DFT results

| formula | symmetry | experimental value | method | result |
|---|---|---|---|---|
| Na2MgSiS4 | I-4 | - | HSE06 | calculated minimum direct band gap 4.69 eV |
| Mg6Ca2SrN6 | P-31m | - | HSE06 | calculated minimum direct band gap 3.11 eV |
| Sr4O5 | R-3m | - | r2SCAN | calculated minimum direct band gap 3.43 eV |
| BiNaRb2F6 | Fm-3m | - | HSE06 | calculated minimum direct band gap 6.50 eV |
| LiMg2InS4 | P2/m | - | r2SCAN | calculated minimum direct band gap 0.98 eV |
| BeZn2O3 | Cmc2_1 | - | HSE06 | calculated minimum direct band gap 3.94 eV; volumetric mass density 5.26 g/cm^3; energy above the convex hull of competing phases 28 meV/atom |
| YCuOS | P4/nmm | - | r²SCAN+rVV10 | calculated minimum direct band gap 1.99 eV |
| Ni2KS3 | P-3m1 | - | HSE06 | calculated minimum direct band gap 1.47 eV |
| SrBaTe2S6 | R3 | - | r2SCAN | calculated minimum direct band gap 1.79 eV; calculated electronic band gap E_g with SOC included 1.58 eV |
| ScSF | C2/m | - | r²SCAN+D4 | calculated minimum direct band gap 2.17 eV |
| K3V(O2)4 | I-42m | - | r2SCAN | calculated minimum direct band gap 1.64 eV |
| cadmium hydroxychloride | P6_3mc | - | HSE06 | calculated minimum direct band gap 4.05 eV |
| RbK2Tl2Cl5 | Immm | - | HSE06 | calculated minimum direct band gap 4.30 eV |
| LiAuF4 | C2/m | - | HSE06 | calculated minimum direct band gap 4.27 eV; calculated electronic band gap E_g with SOC included 4.14 eV |
| La2NBr3 | C2/c | - | HSE06 | calculated minimum direct band gap 4.33 eV |
| MgBe2Cl6 | C2/m | - | HSE06 | calculated minimum direct band gap 7.26 eV |
| USr2O5 | P2_1/c | - | HSE06 | calculated minimum direct band gap 4.12 eV |
| Li2HgI4 | I-4 | - | HSE06 | calculated minimum direct band gap 3.14 eV; volumetric mass density 4.55 g/cm^3; energy above the convex hull of competing phases 7 meV/atom |
| PbV2O6 | C2/m | PbV2O6 (Pnma): band gap 2.6 eV | HSE06 | calculated minimum direct band gap 3.19 eV |
| PdHg2F4 | Immm | - | HSE06 | calculated minimum direct band gap 2.91 eV |
| SnGeO3 | P-31m | - | HSE06 | calculated minimum direct band gap 4.51 eV |
| Zr2PbBaO6 | Amm2 | - | HSE06 | calculated minimum direct band gap 5.15 eV; volumetric mass density 7.05 g/cm^3; energy above the convex hull of competing phases 31 meV/atom |
| Cd3LiKO4 | Cm | - | HSE06 | calculated minimum direct band gap 2.05 eV; volumetric mass density 5.44 g/cm^3; energy above the convex hull of competing phases -15 meV/atom |
| Ag2BaSiSe4 | I-42m | - | HSE06 | calculated minimum direct band gap 1.84 eV |